Compound, Space group, Case, Theory, Remark, Formation energy [eV/atom], expt.
In3BP2As2, Pmm2, -, LDA, -, -0.02, -
RbGdW2O8, C2/c, -, PBE+U, -, -2.67, -
FeGa2S4, P-42m, -, PET-OMat-S (machine-learned potential), not the ground state, -0.55, -
InB3N4, C2/m, -, r2SCAN+rVV10, doubtful: it includes the strain energy of another functional's geometry, -0.73, -
wurtzite CdTe, P63mc, started as wurtzite, GGA-PBE, -, -0.46, "CdTe (F-43m): formation enthalpy -93 kJ/mol (298 K, thermochemical tables)"
MgZn2O3, Cmc2_1, "Cmc21 ordered phase, 33% dissimilar pairs", MACE-MPA-0 (machine-learned potential), -, -1.97, -
ZrMnSi2, Pmn2_1, -, r²SCAN, doubtful: it includes the strain energy of another functional's geometry, -0.52, -
LaIrSi3, I4mm, -, SevenNet-0 (machine-learned potential), -, -0.86, -